Simulation summary

Au1 Hf1 (space group P4/nmm) was studied in PBE0, where its energy of formation equals -0.6 eV/atom.
Within B3LYP, KTP-type KTiO(AsO4) is found to have an energy of formation of -2.3 eV/atom.
C1 Re2 (space group P6_3/mmc) was studied in r2SCAN+rVV10, corrected for spin-orbit coupling, where its energy of formation equals -0.1 eV/atom.
Within PET-OMATPES (a learned potential that was trained on r2SCAN), at its own relaxed structure and not DFT's, NaB3O5 (space group P21/c) is found to have an energy of formation of -2.5 eV/atom. As measured, it has a formation enthalpy of -2299.1 kJ/mol (monoclinic, 298 K).
L12 Pd3Pb (r2SCAN-optimized structure) was studied in RPA, where its energy of formation equals -0.4 eV/atom. Experimentally, it has a formation enthalpy of -118 kJ/mol, or -0.307 eV per atom (give or take 0.032, by direct synthesis calorimetry).
Within BEEF-vdW, Pt3 Tm1 (space group Pm-3m) is found to have an energy of formation of -1.1 eV/atom. When it is measured, the formation enthalpy is -364 kJ/mol (give or take 0.022, by direct synthesis calorimetry).
Heusler Co2FeGe (space group Fm-3m) was studied in HSE06+D3, where its energy of formation equals -0.4 eV/atom. Experimentally, Co2FeGe (Fm-3m) has a formation enthalpy of -46 kJ/mol (give or take 0.022, at 298 K, by direct synthesis calorimetry).
H4 Mg10 O18 Si3 (space group Pnn2) was studied in revPBE+D3, where its energy of formation equals -2.5 eV/atom. As measured, H4 Mg10 O18 Si3 (superhydrous B, Pnnm) has a formation enthalpy of -9328 kJ/mol (298 K, drop-solution calorimetry).
Au1 Eu1 Sb1 (space group P6_3/mmc) was studied in GGA-PBEsol, where its energy of formation equals -0.9 eV/atom.
Within revPBE+D3, Au3 Tm1 (space group Pmmn) is found to have an energy of formation of -0.7 eV/atom.
Within RPBE, La2O2Te (space group I4/mmm) is found to have an energy of formation of -2.9 eV/atom.
Within r2SCAN-L, 1T-PtS2 (space group P-3m1) is found to have an energy of formation of -0.4 eV/atom. Measurements on it find a formation enthalpy of -108.8 kJ/mol, or -0.3759 eV/atom.
Within HSE06+D3, monoclinic NiP2 (remark: D3 may have made this false) is found to have an energy of formation of -0.6 eV/atom. Experiment gives it a formation enthalpy of -40 kcal/mol (298 K).
Within PBE0, FeAl2O4 (space group Fd-3m) is found to have an energy of formation of -2.7 eV/atom. Experimentally, FeAl2O4 (Fd-3m) has a formation enthalpy of -1951 kJ/mol (298.15 K, assessed experimental thermochemistry).
Within r2SCANh, corundum-type Mg4Ta2O9 is found to have an energy of formation of -3.1 eV/atom.
Within LAK, spinel ZnFe2O4 is found to have an energy of formation of -1.8 eV/atom. Experimentally, it has a formation enthalpy of -1.7314 eV/atom.
FeB-type HfSi was studied in HSE06+D3, where its energy of formation equals -1.0 eV/atom. In the lab, HfSi (Pnma) shows a formation enthalpy of -142 kJ/mol (298 K).
Within r2SCAN+rVV10, reedmergnerite (NaSi3BO8) is found to have an energy of formation of -2.9 eV/atom.
Within revTPSS, zircon-type YAsO4 is found to have an energy of formation of -2.4 eV/atom.
CsCl-type CsI (space group Pm-3m) was studied in revTPSS, where its energy of formation equals -1.6 eV/atom. As measured, CsI (Pm-3m) has a formation enthalpy of -337 kJ/mol (298 K).
alpha-SrTa2O6 was studied in r2SCAN+rVV10, corrected for spin-orbit coupling, where its energy of formation equals -3.3 eV/atom.
NdIr2 (space group Fd-3m) was studied in vdW-DF2, where its energy of formation equals -0.8 eV/atom. In experiments on it, the formation enthalpy is -202.8 kJ/mol (powder, direct synthesis calorimetry).
Within rev-vdW-DF2, Cs2 Hg1 Se2 (space group Pbam) is found to have an energy of formation of -0.9 eV/atom.
Within r2SCAN meta-GGA, As1 K3 Se11 Ta2 (space group Cc) is found to have an energy of formation of -0.9 eV/atom.
D022 VNi3 (space group I4/mmm) was studied in GGA-PBEsol, where its energy of formation equals -0.3 eV/atom.
brownmillerite Sr2Co2O5 (space group Ima2) was studied in r2SCAN meta-GGA, where its energy of formation equals -2.1 eV/atom.
C15 HfCo2 (space group Fd-3m) was studied in LAK, where its energy of formation equals -0.2 eV/atom. In experiments on HfCo2 (Fd-3m), the formation enthalpy is -118.2 kJ/mol (298 K, direct synthesis calorimetry).
Within vdW-DF-cx, P2 S6 Zn2 (space group C2/m) is found to have an energy of formation of -0.4 eV/atom.
alpha-Na2B4O7 (space group P-1) was studied in optB88-vdW, where its energy of formation equals -2.5 eV/atom. Measurements on it find a formation enthalpy of -777.7 kcal/mol (298 K, crystalline).
NaInO2 (space group R-3m) was studied in B3LYP, where its energy of formation equals -1.8 eV/atom.
Within HSEsol, FeSi-type MnSi is found to have an energy of formation of -0.1 eV/atom. In experiments on it, the formation enthalpy is -58.62 kJ/mol.
N1 U1 (space group Fm-3m) was studied in optB88-vdW, where its energy of formation equals -1.5 eV/atom. Experimentally, N1 U1 (Fm-3m) has a formation enthalpy of -290 kJ/mol (298.15 K).